Compound	Space group	Case	Theory	Calculated band gap [eV]	experiment
monoclinic calcium pyrotantalate	P2<sub>1</sub>	-	HSE06 hybrid DFT	4.9	-
tetragonal Ni<sub>17</sub>AgSn<sub>4</sub>Se<sub>4</sub>	P4mm	-	r2SCAN meta-GGA	0.0	-
SrAs2O4	P21/c	-	HSE06 hybrid DFT	3.8	-
skippenite (Bi<sub>2</sub>TeSe<sub>2</sub>)	-	-	HSE06+D3	1.0	Bi2TeSe2 (alloy, R-3m): band gap = 0.25 eV (ARPES at 10-80 K)
BiHgO2Cl	P21/m	-	HSE06 hybrid DFT	3.1	-
orthorhombic RbCu<sub>2</sub>VS<sub>4</sub>	Ama2	start: r²SCAN	GW (G₀W₀@r²SCAN)	2.0	band gap = 1.45 eV (optical measurement)
Ru3Be	R-3m	-	r2SCAN meta-GGA	0.0	-
Lu<sub>3</sub>Ga<sub>5</sub>O<sub>12</sub> garnet	-	-	HSE06 hybrid DFT	5.2	optical gap = 5.53 eV (295 K, absorption onset)
tetragonal Ti<sub>3</sub>Au<sub>2</sub>ZnAl<sub>6</sub>	P4/mmm	-	r²SCAN+rVV10	0.0	-
B2AsP	P3m1	-	HSE06 hybrid DFT	1.7	-
rhombohedral BaMo<sub>6</sub>O<sub>12</sub>	R-3	-	HSE06 hybrid DFT	2.4	-
tetragonal MgAlIO<sub>6</sub>	P4<sub>2</sub>nm	-	HSE06 hybrid DFT	3.5	-